{"formula": "Ta3WC4", "sg": "C2/m", "case": "+3% biaxial strain in the (001) plane", "xc": "PET-OMAD-S (machine-learned potential)", "volume [Å³ per atom]": 11}
{"formula": "Ta2NbMoCo8", "sg": "P3m1", "case": "+1.6% uniaxial strain along [0001], other dimensions held", "xc": "DFT-PBE", "magnetic moment [μB per atom]": 0.5}
{"formula": "BaSi6N8", "sg": "Imm2, no. 44", "xc": "DFT-PBEsol", "calculated band gap [eV]": 3.2}
{"formula": "ordered Si0.5Ge0.5", "sg": "P63/mmc, no. 194", "xc": "RPBE", "volume [Å³ per atom]": 19}
{"formula": "NiAgCu4", "sg": "R-3m", "xc": "DFT-PBEsol", "formation energy [eV per atom]": 0.5}
{"formula": "InBP2", "sg": "P-4m2, no. 115", "xc": "DFT-r2SCAN", "formation energy [eV per atom]": 0.0}
{"formula": "Al5GaN6", "sg": "P31m, no. 157", "xc": "PET-MAD-S 1.6 (machine-learned potential)", "lowest optical phonon at the zone centre (negative if imaginary) [cm⁻¹]": 211.7}
{"formula": "Sb2SeTe2", "case": "freestanding sheet, ε_biax = -1.5% in plane", "xc": "PET-OMat-S (machine-learned potential)", "energy relative to the unstrained cell [meV/atom]": 3.020, "mean in-plane stress, positive in tension [N/m]": -1.030}
{"formula": "ordered Hf0.5Ti0.5S2", "sg": "P21/m, no. 11", "xc": "MACE-MPA-0 (machine-learned potential)", "lowest optical phonon at the zone centre (negative if imaginary) [cm⁻¹]": 54.57}
{"formula": "tungsten(IV) selenide", "case": "freestanding sheet", "xc": "HSE06@PBE", "electron affinity [eV]": 3.2}
{"formula": "HfNiSi2", "sg": "Pmm2, no. 25", "xc": "PET-OMat-S (machine-learned potential)", "formation energy [eV per atom]": -0.4}
{"formula": "SrInMnO4", "sg": "I4mm, no. 107", "xc": "DFT-r2SCAN", "remark": "not the ground state", "density of states within about 0.2 eV of the Fermi level [states/eV per atom]": 0.199, "spin polarisation near the Fermi level [%]": 72.09, "largest spin moment on one atom [μB]": 3.570}
{"formula": "SnPtS4", "sg": "P2/m, no. 10", "xc": "PBE+D3(BJ)", "calculated smallest direct gap [eV]": 1.100}
{"formula": "CoPt4Pd3Si8", "sg": "Pm, no. 6", "case": "uniaxial strain ∥ [100]: +3.6%, transverse dimensions constant", "xc": "PET-OMat-S (machine-learned potential)", "energy relative to the unstrained cell [meV/atom]": 12.74, "uniaxial stress, positive in tension [GPa]": 7.353}
{"formula": "Cu2WS4", "case": "sheet, +4% uniaxial strain in its plane, at right angles to a shortest lattice vector", "xc": "DFT-r2SCAN", "calculated band gap [eV]": 1.7}
{"formula": "Zn2SnGeO6", "sg": "R3, no. 146", "case": "+1.6% (10-10) biaxial strain", "xc": "SevenNet-0 (machine-learned potential)", "energy relative to the unstrained cell [meV/atom]": 4.855, "mean in-plane stress, positive in tension [GPa]": 4.410}
{"formula": "ordered Sn0.25Ge0.125Si0.625", "sg": "Cm, no. 8", "xc": "GFN1-xTB (tight binding)", "remark": "without LO-TO splitting", "highest zone-center phonon [cm⁻¹]": 458}
{"formula": "NbSbI", "sg": "P3m1, no. 156", "case": "constrained to the NbAsI lattice", "xc": "PBE+D3(BJ)", "mean distance to the nearest neighbour [Å]": 2.760, "mean distance from the Sb site to its 3 nearest neighbours [Å]": 2.755}
{"formula": "carborundum", "sg": "R3m, no. 160", "xc": "DFT-PBEsol", "volume [Å³ per atom]": 11, "experiment": "SiC (P3m1): volume 10.35 Å³/atom (diffraction)"}
{"formula": "PtTe2", "sg": "P-3m1", "xc": "DFT (LDA)", "resistivity times mean free path, ρλ (in the basal plane) [10⁻¹⁶ Ω m²]": 14.04, "resistivity times mean free path, ρλ (along c) [10⁻¹⁶ Ω m²]": 16.91}
{"formula": "Ba2ZrNbO6", "sg": "P4/mmm, no. 123", "case": "-1.6% (100) biaxial strain", "xc": "DFT-PBE", "density of states within about 0.2 eV of the Fermi level [states/eV per atom]": 0.204}
{"formula": "LaYSc2O6", "sg": "R32, no. 155", "case": "under 8 GPa pressure", "xc": "DFT-PBE", "volume [Å³ per atom]": 13}
{"formula": "scheelite zirconium orthogermanate", "xc": "DFT-PBE", "calculated band gap [eV]": 3.7}
{"formula": "LuErCo2C4", "sg": "Pmc21, no. 26", "xc": "DFT-PBE", "formation energy [eV per atom]": 0.0}
{"formula": "face-centered cubic palladium", "xc": "DFT-PBEsol", "bulk modulus [GPa]": 206, "experiment": "bulk modulus 180.8 GPa (300 K)"}
{"formula": "L12 Pt3Fe", "sg": "Pm-3m", "xc": "DFT-r2SCAN", "remark": "not the ground state", "magnetic moment [μB per atom]": 1.2, "experiment": "Pt3Fe (disordered, Fm-3m): saturation moment per atom 1 μB (disordered by plastic deformation, 24.9 at.% Fe)"}
{"formula": "Pt3Ta2Se8", "sg": "Pbam, no. 55", "case": "-2% (001) biaxial strain", "xc": "DFT-PBEsol", "energy relative to the unstrained cell [meV/atom]": 4.053, "mean in-plane stress, positive in tension [GPa]": -1.387}
{"formula": "CsCdI2Br", "sg": "Pmmm, no. 47", "case": "uniaxial strain ∥ [010]: +2.4%, transverse dimensions constant", "xc": "DFT (LDA)", "lowest optical phonon at the zone centre (negative if imaginary) [cm⁻¹]": 25.22}
{"formula": "Rh", "sg": "Fm-3m", "xc": "DFT (LDA)", "density of states within about 0.2 eV of the Fermi level [states/eV per atom]": 1.260, "mean Fermi velocity [10⁵ m/s]": 6.259}
{"formula": "K5LiSe3", "sg": "P-62m, no. 189", "case": "under 2 GPa pressure", "xc": "DFT (LDA)", "volume [Å³ per atom]": 28}
{"formula": "HfSnS4", "sg": "Cmmm, no. 65", "xc": "DFT-PBEsol", "volume [Å³ per atom]": 23}
{"formula": "Y2GaAl3N6", "sg": "P3m1, no. 156", "xc": "DFT (LDA)", "remark": "doubtful", "mean electronic relative permittivity": 7.911, "long-wavelength refractive index (mean over directions)": 2.813}